Computed values

r2SCAN run on orthorhombic Cs₂SeO₄ (space group Pnma) finished: volume = 21.9 Å³/atom [observed: volume = 21.71 Å³/atom (diffraction)]
r2SCAN+U run on zircon-type ErCrO₄ finished: volume = 12.8 Å³/atom [observed: volume = 12.84 Å³/atom (diffraction)]